Calculated properties

Ta5Al6 (space group Cmmm); DFT-r2SCAN; V/N: 16.4 Å3/atom
MnFe₃Al₂ (space group Cmmm), pressure: 8 GPa; CHGNet 0.3.0 (machine-learned potential); V/N: 10.9 Å3/atom
HfZr₂S₅Te (space group P1), +1% (001) biaxial strain; r2SCAN+D3(BJ); V/N: 24.9 Å3/atom
CoPd₃ (space group P4/nmm); DFT (LDA); V/N: 13.2 Å3/atom
Mo₅Al₂C₂N (space group R3̄m), pressure: 10 GPa; DFT-PBEsol; V/N: 12.0 Å3/atom
MnBiO (space group R-3m); DFT-PBEsol; V/N: 17.6 Å3/atom
Sr₃In₃Ge₂TaO₁₄ (space group P321); DFT-PBEsol; V/N: 14.7 Å3/atom
MnFe3 (space group Pmma), +4.5% uniaxial strain along [100]; PET-OMat-S (machine-learned potential); V/N: 11.5 Å3/atom
ilmenite-type CuVO₃ (space group R3̄); DFT-r2SCAN; V/N: 9.9 Å3/atom
Al₂B₄N₃As₃ (space group Amm2); rVV10; V/N: 15.2 Å3/atom
CaZn₅Se₂Te₄ (space group P3m1); DFT-r2SCAN; V/N: 28.6 Å3/atom
Ba₂CoZnSe₆ (space group Fm3̄m); SOGGA11; V/N: 24.1 Å3/atom
SnAu₂Cl₈ (space group P1̄); r2SCAN+D3(BJ); V/N: 25.2 Å3/atom
Li₂O (space group Pnma); DFT-r2SCAN; V/N: 7.6 Å3/atom; vs measured: Li2O (Fm-3m): volume 8.18 Å³/atom (diffraction)
Mn (space group P6₃/mmc), pressure: 5 GPa; DFT-r2SCAN; V/N: 10.3 Å3/atom; vs measured: Mn (I-43m) at ambient pressure: volume 12.21 Å³/atom (298 K, diffraction)
Ga₇P₃As₃Sb (space group Imm2); DFT-r2SCAN; V/N: 22.4 Å3/atom
RbNa₂Bi (space group Pmmn); WC; V/N: 37.6 Å3/atom
CuGa₂PS₂ (space group I4̄m2); DFT (LDA); V/N: 18.5 Å3/atom
Sc₂TiCu (space group P4/mmm); DFT-PBEsol; V/N: 18.1 Å3/atom
CdInPS (space group R3m); SCAN; V/N: 25.3 Å3/atom
Ca₃GeO (space group Imma), -1% [100] uniaxial strain; DFT-r2SCAN; V/N: 20.7 Å3/atom; vs measured: unstrained Ca3GeO (Pm-3m): volume 21.14 Å³/atom (diffraction)
ZrVO4 (space group P2/c), spins ferromagnetic; DFT-r2SCAN; V/N: 10.4 Å3/atom
Ba₂Pd₂SeS₃ (space group P1̄); MACE-MPA-0+D3(BJ) (machine-learned potential); V/N: 25.3 Å3/atom
1T-TaS₂; r2SCAN+D3(BJ); V/N: 19.3 Å3/atom; vs measured: TaS2 (Fmm2): volume 35.06 Å³/atom (diffraction)